Simulation summary

* ordered Sn0.2Ge0.4Si0.4 in R3m: PET-OMAD-S (machine-learned potential) volume 23.8 Å³ per atom
* ZnSr3 in P4/mmm: PET-OMAD-S (machine-learned potential) volume 39.5 Å³ per atom
* MoN2 in P6_3/mmc, under uniaxial strain of -1.2% in the [11-20] direction: r2SCAN+rVV10 volume 9.4 Å³ per atom
* ordered Sc0.5Ga0.5N in R-3m: r2SCAN volume 10.4 Å³ per atom
* Fe2Na2OSe2 in I4/mmm: PBEsol volume 16.8 Å³ per atom
* ZnPtSc in Cmcm: HSE03 volume 17.3 Å³ per atom
* Pd5MnP in P4/mmm: PBEsol volume 14.5 Å³ per atom
* Y2InGaN4 in Amm2: r2SCAN volume 15.8 Å³ per atom
* Ta2Hf2C3 in I4/mmm: PBEsol volume 13.0 Å³ per atom
* ordered In0.6Ga0.4As0.8Sb0.2 in R3m, P = 3 GPa: optPBE-vdW volume 27.4 Å³ per atom
* Cu4PbBaO6 in C2/m: r2SCAN volume 14.3 Å³ per atom
* NiSrGe2 in R-3m: PBEsol volume 19.7 Å³ per atom
* LiNa2H3I2ClBr3 in P1: PBEsol volume 28.1 Å³ per atom
* FeCrV4 in P4/mmm: HSE06 volume 12.1 Å³ per atom
* SnSi4C in Imm2, at 4 GPa: r2SCAN volume 17.9 Å³ per atom
* InGa2N3 in I-4m2, +1.5% uniaxial strain along [001]: PBEsol volume 12.7 Å³ per atom
* Mg2CaP2 in P-3m1, under uniaxial strain of -1.2% in the [0001] direction: PET-OMat-S (machine-learned potential) volume 21.6 Å³ per atom
* InBi2Se4Cl in C2/m: PET-MAD-S 1.6 (machine-learned potential) (remark: doubtful: it relaxed to a cell whose proportions differ from the given one's by over 8%) volume 27.5 Å³ per atom
* Sn2GaAuBa in I4mm: PBEsol volume 25.5 Å³ per atom
* In2GeTe in I-42d: r2SCAN volume 32.7 Å³ per atom
* InRuBa2O6 in Fm-3m: r2SCAN (remark: not the ground state) volume 13.9 Å³ per atom [measured: InRuBa2O6 (P-3m1): volume 14.34 Å³/atom (diffraction)]
* Cu2PdSr in R-3m: r2SCAN volume 20.6 Å³ per atom
* MoRuNi2 in I4/mmm: r2SCAN volume 12.4 Å³ per atom
* double perovskite TaAlSr2O6: GAM volume 12.2 Å³ per atom
* Ru2BaKO6 in Pmmm: MACE-MPA-0 (machine-learned potential) volume 12.9 Å³ per atom
* MnCa2O3 in P-3m1: PBEsol0 volume 12.4 Å³ per atom
* SnPtSe4 in C2/m: rVV10 volume 24.6 Å³ per atom
* In4N3Sb in Pm: PBEsol volume 19.1 Å³ per atom
* Zr2Sn in P63/mmc: r2SCAN volume 22.1 Å³ per atom
* InCd2LiTe2Se2 in Fmm2: AM05 volume 30.5 Å³ per atom
* Cd2B in P-3m1: r2SCAN volume 16.3 Å³ per atom
* MgZn4SSe4 in I-4m2, -1% uniaxial strain along [001]: r2SCAN volume 22.7 Å³ per atom